Simulation summary

Q: What does DFT-r2SCAN give for NaLiSrBr4 (space group Cm)?
A: The volume is 31 Å³/atom.

Task: estimate the rVV10 result for monoclinic Mo2SSeTe2 (space group No. 6).
Answer: volume 23 Å³/atom

Q: What does DFT-r2SCAN give for EuGe2-type BaSi2 (at 1 GPa)?
A: The volume is 25 Å³/atom.
Experiment gives BaSi2 (P-3m1) at ambient pressure a volume of 25.20 Å³/atom (diffraction).

Q: What does WC give for trigonal Na2CaO2 (space group No. 164)?
A: The volume is 14 Å³/atom.

Q: What does GFN1-xTB (tight binding) give for hexagonal-diamond Ge (space group No. 194)?
A: The volume is 24 Å³/atom.
In experiments on Ge (Fd-3m), the volume is 22.64 Å³/atom (298 K, diffraction).

Q: What does DFT-r2SCAN give for orthorhombic Ag4Zn2InGa (space group No. 65)?
A: The volume is 17 Å³/atom.

Q: What does r2SCAN+SOC give for orthorhombic LaAgPt2Tl2 (space group No. 66)?
A: The volume is 22 Å³/atom.

Q: What does DFT-PBEsol give for trigonal Ti2TaW2N5 (space group No. 156)?
A: The volume is 10 Å³/atom.

Task: estimate the DFT-HSE06 result for orthorhombic RuRhPtAl3 (space group No. 38) (-3% biaxial strain in the (001) plane).
Answer: volume 13 Å³/atom

Q: What does DFT-HSE06 give for tetragonal Pd4S (space group No. 114) (+2% uniaxial strain along [110])?
A: The volume is 15 Å³/atom.

Task: estimate the DFT (LDA) result for trigonal Cs3RbNa2Sb2 (space group No. 156).
Answer: volume 41 Å³/atom

Q: What does DFT-HSE06 give for BeZn3SeTe3 (space group Pmm2)?
A: The volume is 26 Å³/atom.

Task: estimate the BEEF-vdW result for Sc2ZrO (space group Cmmm).
Answer: volume 18 Å³/atom

Q: What does BLYP give for tetragonal MgZnS2 (space group No. 122)?
A: The volume is 23 Å³/atom.

Task: estimate the DFT (LDA) result for Ca3MgCu2 (space group P4/mmm) (+1% biaxial strain in the (100) plane).
Answer: volume 23 Å³/atom

Task: estimate the TM result for LiInS2 (space group P-4m2).
Answer: volume 22 Å³/atom
In the lab, LiInS2 (Pna21) shows a volume of 22.43 Å³/atom (diffraction).

Task: estimate the r2SCAN+SOC result for orthorhombic Ta3Pt4Cu (space group No. 47).
Answer: volume 16 Å³/atom

Q: What does DFT-HSE06 give for tetragonal Ti2MoAu (space group No. 123)?
A: The volume is 16 Å³/atom.

Q: What does DFT-r2SCAN give for orthorhombic ZnAs2 (space group No. 33)?
A: The volume is 23 Å³/atom.
In experiments on ZnAs2 (P21/c), the volume is 23.29 Å³/atom (diffraction).

Task: estimate the DFT-HSE06 result for tetragonal Co2HfSi2 (space group No. 139) (+3% biaxial strain in the (100) plane).
Answer: volume 13 Å³/atom

Q: What does DFT-PBEsol give for B3 AlSb (-1.5% biaxial strain in the (110) plane)?
A: The volume is 29 Å³/atom.
When unstrained AlSb (F-43m) is measured, the volume is 28.86 Å³/atom (diffraction).

Q: What does HSE06+D3(BJ) give for Hf3Zr2S6Se4 (space group P3m1)?
A: The volume is 22 Å³/atom.

Q: What does DFT-HSE06 give for trigonal HfV2Rh9 (space group No. 164) (-0.8% biaxial strain in the (0001) plane)?
A: The volume is 14 Å³/atom.

Q: What does TPSS give for tetragonal HfTiZnIn (space group No. 99)?
A: The volume is 18 Å³/atom.